First-principles data

[MACE-MPA-0 (machine-learned potential)] Au3Pd [P63/mmc]: E_f = -0.07 eV per atom; vs measured: Au3Pd (alloy, Fm-3m): formation enthalpy -32 kJ/mol (298 K, direct reaction calorimetry)
[PET-OMAD-S (machine-learned potential)] chalcopyrite As2BeSi: E_f = -0.20 eV per atom